Calculated properties

* K<sub>3</sub>La<sub>2</sub>TbS<sub>6</sub> [C2/m, monoclinic]: DFT (r2SCAN) volume 28 Å³/atom
* BaSrMgAs2 [Cmc21]: DFT (r2SCAN) volume 31 Å³/atom
* Hf<sub>2</sub>ZnN [R-3m, rhombohedral], (0001)-plane biaxial strain: +2.4%: hybrid DFT (HSE06) volume 16 Å³/atom
* Zr<sub>3</sub>CN<sub>2</sub> [Immm, orthorhombic]: PET-OMat-S (machine-learned potential) volume 12 Å³/atom
* Hg2Cd2Se3Te [Pm], -1.5% biaxial strain in the (100) plane: DFT (r2SCAN) volume 30 Å³/atom
* ReB [Pnma]: TM volume 10 Å³/atom
* Y<sub>2</sub>Ni<sub>2</sub>Te [P-6m2, hexagonal]: DFT (r2SCAN) volume 22 Å³/atom
* Al<sub>2</sub>B<sub>3</sub>N<sub>5</sub> [R3m, rhombohedral]: DFT (PBEsol) volume 8 Å³/atom
* VMoS<sub>4</sub> [Amm2, orthorhombic]: HSE06+D3(BJ) volume 16 Å³/atom
* NiWO4 [P2/c], -2% biaxial strain in the (001) plane: r²SCAN+rVV10 (remark: not the ground state) volume 10 Å³/atom; vs measured: unstrained NiWO4 (P2/c): volume 10.65 Å³/atom (diffraction)
* ZrNi<sub>2</sub>Zn<sub>3</sub> [P6/mmm, hexagonal]: DFT (r2SCAN) volume 14 Å³/atom
* Pd2CuSn2 [P-3m1]: BEEF-vdW volume 20 Å³/atom
* RuAl [P4mm]: DFT (r2SCAN) volume 13 Å³/atom; vs measured: RuAl (Pm-3m): volume 13.39 Å³/atom (diffraction)
* ordered MoS<sub>1.5</sub>Se<sub>0.5</sub> [Pm, monoclinic]: rev-vdW-DF2 volume 19 Å³/atom
* TiPd<sub>5</sub>P [P4/mmm, tetragonal]: PET-OMat-S (machine-learned potential) volume 15 Å³/atom
* Fe<sub>2</sub>BiSbO<sub>8</sub> [Immm, orthorhombic]: SevenNet-l3i5 (machine-learned potential) (remark: not the ground state) volume 12 Å³/atom
* MgSO4 [I-4], +1% uniaxial strain along [001]: DFT (r2SCAN) volume 17 Å³/atom; vs measured: unstrained MgSO4 (Pnma): volume 11.35 Å³/atom (293 K, diffraction)
* wurtzite CdSe [P63mc], +2% uniaxial strain along [1-100]: BEEF-vdW volume 31 Å³/atom; vs measured: unstrained CdSe (P63mc): volume 28.05 Å³/atom (diffraction)
* KPbIrH<sub>6</sub> [F-43m, cubic]: DFT (LDA) volume 12 Å³/atom
* TaW2Mo5 [I4/mmm]: hybrid DFT (HSE06) volume 16 Å³/atom
* Ca<sub>2</sub>MgPd<sub>2</sub> [Immm, orthorhombic], (001)-plane biaxial strain: +0.8%: PET-OMAD-S (machine-learned potential) volume 22 Å³/atom
* V<sub>6</sub>Pd<sub>2</sub>CuAu [Amm2, orthorhombic]: r²SCAN+SOC volume 14 Å³/atom
* CH<sub>4</sub> [C2/c, monoclinic]: PBEsol+D3(BJ) volume 8 Å³/atom
* HfZn2Ga [F222]: rMS-RPBEl volume 17 Å³/atom